Formula & Symmetry & System & Theory & Remark & Result & experiment \\
\hline
wurtzite GaAs & P63mc, no. 186 & -0.8% strain applied along the [1-100] axis & DFT-PBEsol & without LO-TO splitting & top optical phonon 270 cm-1 & GaAs (P63mc): highest zone-centre phonon = 267 cm⁻¹ (nanostructure, Raman scattering at room temperature) \\
WSSe & Cm, no. 8 & -1.5% strain applied along the [010] axis & HSE06@PBE & - & calculated band gap 1.35 eV & WSSe (P3m1): optical gap = 1.89 eV (film, 1 layer, 4 K, reflectance contrast and photoluminescence) \\
MoS2 & - & two-dimensional crystal, biaxial strain ε∥ = -0.8% & DFT-PBEsol & - & lowest optical phonon at the zone centre (negative if imaginary) 286.7 cm⁻¹ & - \\
K2Ge2Si2O7 & P-3m1, no. 164 & - & DFT-PBE & - & energy of formation -2.20 eV/atom & - \\
Al2Mg3O6 & R3m, no. 160 & -1.6% (0001) biaxial strain & PBE+D3 & - & mean electron mass 0.37 m_e & - \\
PtMg2 & P6222, no. 180 & - & PW91 & doubtful: it includes the strain energy of another functional's geometry & energy of formation -0.70 eV/atom & PtMg2 (I4/mcm): formation enthalpy = -196 kJ/mol, or -0.676 eV per atom (at 298 K, by solution calorimetry) \\
ZnHgTe2 & R3m, no. 160 & lattice parameters set to CdZnTe2 values & PET-MAD-S 1.6 (machine-learned potential) & - & bulk modulus 43 GPa & - \\
SrSiCO & P3m1, no. 156 & - & DFT-PBEsol & - & energy of formation 0.04 eV/atom & - \\
SnSiO4 & Pmn21, no. 31 & +1% (001) biaxial strain & PET-OMat-S (machine-learned potential) & - & volume 10.3 Å³/atom & - \\
HF & Cmc21, no. 36 & - & PBEsol+D3(BJ) & - & calculated smallest direct gap 7.829 eV & - \\
Mg3S2Se & P3m1, no. 156 & - & DFT-r2SCAN & - & volume 23.8 Å³/atom & - \\
MoSTe & R3m & +3.6% biaxial strain in the (0001) plane & PBE+D3(BJ) & - & lattice constant a 3.444 Å; lattice constant c 18.54 Å; density 6.689 g/cm³; mean distance to the nearest neighbour 2.542 Å; shortest distance from S to its first shell of neighbours 2.448 Å; longest distance from S to its first shell of neighbours 2.448 Å & - \\
Ge2TiSbTe5 & P3m1, no. 156 & -3% uniaxial deformation along [11-20], cell otherwise fixed & rev-vdW-DF2 & - & calculated band gap 0.00 eV & - \\
NbTaSc2O8 & I-4, no. 82 & -3% (001) biaxial strain & r2SCAN+D3(BJ)-ATM & doubtful & hole mass (harmonic mean over directions) 1.638 m_e & - \\
C15 MgZn2 & Fd-3m & - & DFT (LDA) & - & calculated band gap 0.00 eV & MgZn2 (phase not stated): band gap = 0 eV (metallic, no gap) \\
InS & P-6m2 & -1.5% biaxial strain in the (0001) plane & DFT (LDA) & without LO-TO splitting & top optical phonon 309 cm-1 & unstrained InS (Pnnm): highest zone-centre phonon = 317.6 cm⁻¹ (single crystal, 300 K, Raman scattering) \\